| Crystal | Symmetry | lab value | Theory | Remark | Result |
|---|---|---|---|---|---|
| TaNb2Co9 | R-3m, rhombohedral | - | PBEsol | - | elastic constant C33 501.2 GPa; elastic constant C44 123.5 GPa; Poisson's ratio ν_H in the Hill approximation 0.280; polycrystalline P-wave velocity 6.487 km s⁻¹; v_t (polycrystal) 3.587 km s⁻¹; Debye temperature derived from elastic moduli 526.6 K |
| RbLiGeF6 | P312, trigonal | - | PBEsol | - | elastic constant C33 45.20 GPa; elastic constant C44 14.04 GPa; Poisson's ratio ν_H in the Hill approximation 0.293; polycrystalline P-wave velocity 3.723 km s⁻¹; v_t (polycrystal) 2.014 km s⁻¹; Debye temperature derived from elastic moduli 267.9 K |
| Nb4VGe3 | I4/mcm | - | PBEsol | - | elastic constant C33 353.1 GPa; elastic constant C44 89.57 GPa; Poisson's ratio ν_H in the Hill approximation 0.266; polycrystalline P-wave velocity 6.359 km s⁻¹; v_t (polycrystal) 3.592 km s⁻¹; Debye temperature derived from elastic moduli 475.2 K |
| Ag2Cu7 | P-31m, trigonal | - | PBEsol | - | elastic constant C33 250.5 GPa; elastic constant C44 45.96 GPa; Poisson's ratio ν_H in the Hill approximation 0.357; polycrystalline P-wave velocity 4.735 km s⁻¹; v_t (polycrystal) 2.234 km s⁻¹; Debye temperature derived from elastic moduli 321.4 K |
| SrFe2O6 | P-31m, trigonal | - | r²SCAN | not the ground state | elastic constant C33 140.1 GPa; elastic constant C44 45.14 GPa; highest phonon frequency at q = 0 for the cell used in the calculation 691.5 1/cm; maximum local spin moment 2.470 μB; Poisson's ratio ν_H in the Hill approximation 0.311; polycrystalline P-wave velocity 6.435 km s⁻¹ |
| TiNi4 | I4/m, tetragonal | - | PBEsol | - | elastic constant C33 274.6 GPa; elastic constant C44 114.5 GPa; Poisson's ratio ν_H in the Hill approximation 0.339; polycrystalline P-wave velocity 6.143 km s⁻¹; v_t (polycrystal) 3.035 km s⁻¹; Debye temperature derived from elastic moduli 453.8 K |
| Hf2CS | R3m, rhombohedral | - | HSE06 | - | elastic constant C33 362.7 GPa; elastic constant C44 151.1 GPa; Poisson's ratio ν_H in the Hill approximation 0.203 |
| ScFeSi | P4/nmm, tetragonal | - | r²SCAN | - | elastic constant C33 185.0 GPa; elastic constant C44 49.11 GPa; Poisson's ratio ν_H in the Hill approximation 0.260; polycrystalline P-wave velocity 6.896 km s⁻¹; v_t (polycrystal) 3.925 km s⁻¹; Debye temperature derived from elastic moduli 521.8 K |
| BaGa4Al3 | P4/mmm | - | PBEsol+D3(BJ) | - | elastic constant C33 138.1 GPa; elastic constant C44 46.72 GPa; Poisson's ratio ν_H in the Hill approximation 0.248 |
| ordered W0.25Mo0.75Ru | P-6m2, hexagonal | - | PBEsol | - | elastic constant C33 585.1 GPa; elastic constant C44 123.4 GPa; Poisson's ratio ν_H in the Hill approximation 0.312; polycrystalline P-wave velocity 6.188 km s⁻¹; v_t (polycrystal) 3.232 km s⁻¹; Debye temperature derived from elastic moduli 442.9 K |
| Ca5Ag4Zn | P4/mmm, tetragonal | - | PBEsol | - | elastic constant C33 56.59 GPa; elastic constant C44 22.16 GPa; Poisson's ratio ν_H in the Hill approximation 0.329; polycrystalline P-wave velocity 3.601 km s⁻¹; v_t (polycrystal) 1.820 km s⁻¹; Debye temperature derived from elastic moduli 210.6 K |
| Ca2Pd3Ag | R-3m | - | PBEsol | - | elastic constant C33 170.9 GPa; elastic constant C44 34.72 GPa; Poisson's ratio ν_H in the Hill approximation 0.318 |
| Mo2Mn3Co | R-3m | - | r²SCAN | - | elastic constant C33 493.1 GPa; elastic constant C44 125.9 GPa; Poisson's ratio ν_H in the Hill approximation 0.299; polycrystalline P-wave velocity 7.138 km s⁻¹; v_t (polycrystal) 3.819 km s⁻¹; Debye temperature derived from elastic moduli 554.5 K |
| CaAgCuSi2 | I-4m2 | - | PBEsol | - | elastic constant C33 181.6 GPa; elastic constant C44 55.33 GPa; Poisson's ratio ν_H in the Hill approximation 0.276; polycrystalline P-wave velocity 5.612 km s⁻¹; v_t (polycrystal) 3.120 km s⁻¹; Debye temperature derived from elastic moduli 401.0 K |
| LaRhGa4Si2 | P4/mmm | - | PBEsol | - | elastic constant C33 149.5 GPa; elastic constant C44 55.81 GPa; Poisson's ratio ν_H in the Hill approximation 0.336; polycrystalline P-wave velocity 4.781 km s⁻¹; v_t (polycrystal) 2.379 km s⁻¹; Debye temperature derived from elastic moduli 303.6 K |
| ZrIrSb | P-42m, tetragonal | ZrIrSb (F-43m): longitudinal speed of sound 4.479 km/s (polycrystal, 97% dense, 295 K, ultrasonic measurement), transverse speed of sound 2.486 km/s (polycrystal, 97% dense, 295 K, ultrasonic measurement), Debye temperature 297 K (polycrystal, 97% dense, from elastic constants, from ultrasonic sound speeds) | r²SCAN | - | elastic constant C33 243.7 GPa; elastic constant C44 60.37 GPa; Poisson's ratio ν_H in the Hill approximation 0.309; polycrystalline P-wave velocity 4.781 km s⁻¹; v_t (polycrystal) 2.515 km s⁻¹; Debye temperature derived from elastic moduli 300.3 K |
| Ni5AgIn9 | P31m, trigonal | - | PBEsol | - | elastic constant C33 208.9 GPa; elastic constant C44 52.77 GPa; Poisson's ratio ν_H in the Hill approximation 0.296 |
| CsLiTeCl6 | P312, trigonal | - | PBEsol | - | elastic constant C33 17.62 GPa; elastic constant C44 5.98 GPa; Poisson's ratio ν_H in the Hill approximation 0.320; polycrystalline P-wave velocity 2.715 km s⁻¹; v_t (polycrystal) 1.397 km s⁻¹; Debye temperature derived from elastic moduli 145.9 K |
| Hg2SiS4 | I-42m, tetragonal | - | PBEsol | - | elastic constant C33 51.14 GPa; elastic constant C44 23.74 GPa; Poisson's ratio ν_H in the Hill approximation 0.315; polycrystalline P-wave velocity 3.164 km s⁻¹; v_t (polycrystal) 1.643 km s⁻¹; Debye temperature derived from elastic moduli 189.6 K |
| HfVTa2Ge2 | I4mm, tetragonal | - | r²SCAN | - | elastic constant C33 324.8 GPa; elastic constant C44 35.50 GPa; Poisson's ratio ν_H in the Hill approximation 0.365 |
| HfTe | P4/nmm, tetragonal | - | BEEF-vdW | - | elastic constant C33 30.68 GPa; elastic constant C44 19.22 GPa; Poisson's ratio ν_H in the Hill approximation 0.234 |
| Ti5WCo4 | P4/mmm, tetragonal | - | PBEsol | - | elastic constant C33 311.3 GPa; elastic constant C44 59.29 GPa; Poisson's ratio ν_H in the Hill approximation 0.370; polycrystalline P-wave velocity 5.708 km s⁻¹; v_t (polycrystal) 2.591 km s⁻¹; Debye temperature derived from elastic moduli 367.6 K |
| CsAuS2 | P4/mbm | - | PBEsol | - | elastic constant C33 110.2 GPa; elastic constant C44 11.73 GPa; highest phonon frequency at q = 0 for the cell used in the calculation 328.6 1/cm; Poisson's ratio ν_H in the Hill approximation 0.288; polycrystalline P-wave velocity 2.726 km s⁻¹; v_t (polycrystal) 1.488 km s⁻¹ |
| WPt4 | I4/m, tetragonal | - | PBEsol | - | elastic constant C33 442.1 GPa; elastic constant C44 163.0 GPa; Poisson's ratio ν_H in the Hill approximation 0.320; polycrystalline P-wave velocity 4.723 km s⁻¹; v_t (polycrystal) 2.429 km s⁻¹; Debye temperature derived from elastic moduli 328.3 K |